DFT results

Ni2SbTe2 (space group P63/mmc), sheet, 2 layers; r2SCAN+rVV10; computed band gap 0.00 eV
layered hexagonal AlN, (10-10) surface, 8.6 Å film; HSE06@PBE; computed band gap 2.86 eV; vs expt.: bulk AlN (wurtzite, P63mc): band gap = 6.2 eV (298 K)
2H-ZnSe, (10-10) surface, 7.0 Å film; HSE06+D3(BJ); computed band gap 2.85 eV; vs expt.: bulk ZnSe (wurtzite, P63mc): band gap = 2.8 eV (300 K, direct)
ZrSSe (space group P3m1, #156), ultrathin sheet, 5 layers; DFT-LDA; computed band gap 0.48 eV; vs expt.: bulk ZrSSe (alloy, P-3m1): band gap = 1.32 eV (optical absorption)
AgCuIn4 (space group Cmme); GGA-PBEsol; computed band gap 0.00 eV
Ti2SSe3, sheet; GGA-PBEsol; computed band gap 0.00 eV
BaZrS3 (space group P3m1, #156), (11-20) surface, 8.9 Å film; HSE06@PBE; computed band gap 2.69 eV; vs expt.: bulk BaZrS3 (perovskite, Pnma): band gap = 1.73 eV (direct, UV-Vis and photoluminescence)
VWSi4 (space group C2/m, #12); r²SCAN; computed band gap 0.00 eV
WSi3C4 (space group P3m1, #156); WC; computed band gap 0.00 eV
Al2TaNbO8 (space group Cm, #8); HSE; computed band gap 4.64 eV
ordered Hf0.5Ti0.5N (space group P4/nmm, #129); rev-vdW-DF2; computed band gap 0.00 eV
In4AlP2As3 (space group R3m, #160), (11-20) surface, 8.5 Å film; GGA-PBE; computed band gap 1.12 eV